- Cd₂CaAs₂ (P3̄m1, No. 164): PBEsol ρ_calc 5.858 g/cm3, avg. NN distance r_NN 2.761 Å, lattice parameter a 4.378 Å, unit-cell edge length c 7.083 Å, average nearest-neighbor distance at the 7-coordinate As site 2.855 Å [experiment: density 5.74 g/cm³ (CaAl2Si2 type, X-ray density, X-ray diffraction), a = 4.391, c = 7.184 Å (CaAl2Si2 type, X-ray diffraction)]
- rock-salt SrSe (Fm-3m): r2SCAN cell volume per atom 31.0 Å³/atom [experiment: volume 30.23 Å³/atom (diffraction)]
- antifluorite Rb₂Se (Fm3̄m, No. 225): PBEsol Hill shear modulus 7.06 GPa, VRH-averaged elastic modulus E 18.41 GPa, c11 26.92 GPa, c12 9.96 GPa, c44 6.25 GPa
- InMg₃C (Pm3̄m, No. 221): PBE ΔH_f 0.29 eV/atom
- MgSiNi₃ (Pm3̄m, No. 221): PBEsol ρ_calc 5.196 g/cm3, avg. NN distance r_NN 2.263 Å, lattice parameter a 4.180 Å, average nearest-neighbor distance at the 6-coordinate Si site 2.090 Å
- hexagonal La₂O₂S (P3̄m1, No. 164), +2.4% biaxial strain parallel to (0001): LAK harmonic mean of the directional hole effective masses 2.174 m_e, strain-induced change in total energy 11.39 meV/atom, mean in-plane stress (negative in compression) 3.653 GPa
- Ag₂Na (Fd3̄m, No. 227), +1% biaxial strain parallel to (001): PBEsol electron-phonon resistivity at 300 K 5.4 μΩ·cm
- CdTe (P6₃/mmc, No. 194): PET-OMat-S (machine-learned potential) energy difference ΔE with respect to the zincblende phase 213.4 meV/atom
- Mo₂Nb (I4/mmm, No. 139): rev-vdW-DF2 ΔH_f -0.11 eV/atom
- Ruddlesden-Popper TiSr₂O₄ (I4/mmm, No. 139), -2% biaxial strain parallel to (001): PBEsol harmonic mean of the directional hole effective masses 1.370 m_e, strain-induced change in total energy 10.40 meV/atom, mean in-plane stress (negative in compression) -6.239 GPa
- O3-CoNaO₂: PBEsol CBM effective mass 1.08 m_e
- TiTaCN (P4/mmm): PBEsol K_0 321 GPa
- NbO (Pm3̄m, No. 221): r2SCAN theoretical bandgap energy 0.00 eV [experiment: band gap 0 eV (NaCl type, a metal, no gap)]
- HfSiS (P4/nmm): PET-OMAD-S (machine-learned potential) c44 82.46 GPa, Poisson's ratio (Hill) 0.237, longitudinal wave velocity of the polycrystalline aggregate 5.565 km/s, transverse acoustic velocity v_T in polycrystalline form 3.266 km/s, Debye temperature (elastic) 426.0 K
- beta-cristobalite-type GeO₂ (I4̄2d, No. 122): PBE cell volume per atom 16.8 Å³/atom [experiment: GeO2 (P42/mnm): volume 9.26 Å³/atom (diffraction)]
- GaBaGeH (P3m1, No. 156): PBEsol cell volume per atom 20.6 Å³/atom
- IrCuAl2 (P4/mmm): r2SCAN ΔH_f -0.64 eV/atom
- anti-NiAs-type NbN, +2% biaxial strain parallel to (0001): r2SCAN product of resistivity and electron mean free path in the ab plane 26.26 10⁻¹⁶ Ω m², (ρλ)_c 17.80 10⁻¹⁶ Ω m², strain-induced change in total energy 19.58 meV/atom, mean in-plane stress (negative in compression) 14.20 GPa
- PdHf₂ (I4/mmm, No. 139), +0.5% biaxial strain parallel to (001): PBEsol lowest zone-center optical phonon frequency (negative if imaginary) 115.6 cm⁻¹, ρ_ph(300 K) in the ab plane 14.73 μΩ·cm, 300 K lattice-scattering resistivity along c 16.69 μΩ·cm, e-ph coupling constant 0.319, electron mean free path λ (300 K) 8.937 nm
- Na3As-type Na₃Sb, +2% biaxial strain parallel to (0001): PBEsol cell volume per atom 29.8 Å³/atom [experiment: unstrained Na3Sb (P63/mmc): volume 29.48 Å³/atom (diffraction)]
- antiperovskite Ca₃NGe: r²SCAN+rVV10 electronic density of states near the Fermi level (within about 0.2 eV) 0.714 states/eV per atom
- SnGe (F-43m), -1.6% biaxial strain in the (001) plane: PBEsol longitudinal wave velocity of the polycrystalline aggregate 4.181 km/s, transverse acoustic velocity v_T in polycrystalline form 2.343 km/s, Debye temperature (elastic) 255.6 K
- Pd₂RbCs₃C₄ (Cm, No. 8): PBE0@PBE theoretical bandgap energy 3.39 eV
- ordered Na₀.₇₅Li₁.₂₅O (P4̄3m, No. 215): r2SCAN theoretical bandgap energy 4.18 eV